First-principles data

Fm3̄m VN(100)/R3̄m Sb₂Te₃(0001) interface / r2SCAN+rVV10 (remark: this method failed a lab check: work of separation) / ideal work of separation: 0.520 J m-2
Fm3̄m Co(100)/Fm3̄m LuS(100) interface / r2SCAN+rVV10 / ideal work of separation: 2.20 J m-2 / minimum interfacial distance: 2.47 angstrom / interfacial contact potential: 2.20 eV
Hf3SiO8 (P-43m) / DFT (r2SCAN) / theoretical density: 9.20 g cm⁻³ / energy above the lowest-energy combination of other phases: 69 meV/atom / E_coh: 7.43 eV/atom
NaCl-type ZrAs / DFT (r2SCAN) / V/N: 20 Å³/atom [expt.: ZrAs (P63/mmc): volume = 20.16 Å³/atom (diffraction)]
Ti3Cu on amorphous ZrO2 / DFT (r2SCAN) (remark: a learned potential made the glass) / work function of the metal surface exposed by separating the interface: 3.53 eV / unrelaxed work of adhesion: 4.50 J m-2
I4/mmm TiGa₃(101)/P6̄2m Pd₂Si(112̄1) interface / r2SCAN+rVV10 / ideal work of separation: 3.11 J m-2 / minimum interfacial distance: 2.53 angstrom / interfacial contact potential: -0.623 eV
bilayer with InOCl on top of PdSe₂ / r2SCAN+rVV10 / interlayer binding energy: 9.57 meV Å⁻² / interlayer spacing: 3.28 angstrom / interface dipole barrier: -0.0419 eV
P3̄m1 MgCl₂(0001)/R3̄c AlF₃(0001) interface / r2SCAN+rVV10 / ideal work of separation: 0.124 J m-2 / minimum interfacial distance: 2.99 angstrom / potential step due to the interface dipole: -0.0218 eV
1L α-In₂Se₃ (tetrahedral In down)/graphite interface / r2SCAN+rVV10 with HSE06 band edges (remark: this method failed a lab check: a barrier's change between two contacts, against spectra) / n-type Schottky barrier: 0.523 eV / p-type Schottky barrier: 1.01 eV
P6/mmm ZrB₂(0001)/F4̄3m ZnSe(111)A interface, lattice match 3 / r2SCAN+rVV10 (remark: this method failed a lab check: work of separation) / ideal work of separation: 2.23 J m-2
Cmc2₁ Si₂N₂O(100)/F4̄3m ZnTe(110) interface / r2SCAN+rVV10 / ideal work of separation: 0.905 J m-2 / minimum interfacial distance: 1.84 angstrom / potential step due to the interface dipole: 0.749 eV
I4/mmm SnF₄(001)/Pnma CsPbBr₃(010) interface / r2SCAN+rVV10 / ideal work of separation: 0.269 J m-2 / minimum interfacial distance: 3.28 angstrom / potential step due to the interface dipole: 2.21 eV
NbGe₂/CdSe(101̄0) / DFT (r2SCAN) / interface energy E_int: 1.15 J m-2
Fm3̄m TaC(100)/I4̄2m V₃S(110) interface / r2SCAN+rVV10 / ideal work of separation: 3.90 J m-2 / minimum interfacial distance: 1.99 angstrom / interfacial contact potential: 0.0451 eV
GaSb/In₀.₉₃₇₅Al₀.₀₆₂₅As₀.₅Sb₀.₅ interface grown on InAs(001) / HSE06 + SOC / conduction band offset (In₀.₉₃₇₅Al₀.₀₆₂₅As₀.₅Sb₀.₅ relative to GaSb): -0.577 eV / valence band offset (GaSb relative to In₀.₉₃₇₅Al₀.₀₆₂₅As₀.₅Sb₀.₅): 0.161 eV / calculated bandgap of GaSb: 0.610 eV / calculated bandgap of In₀.₉₃₇₅Al₀.₀₆₂₅As₀.₅Sb₀.₅: 0.195 eV
film of P4₂/mnm GeO₂(100) on P4/nmm LaOBr(001) / r2SCAN+rVV10 with HSE06 band edges / valence band offset (GeO₂ relative to LaOBr): -1.71 eV / conduction band offset (GeO₂ relative to LaOBr): -2.99 eV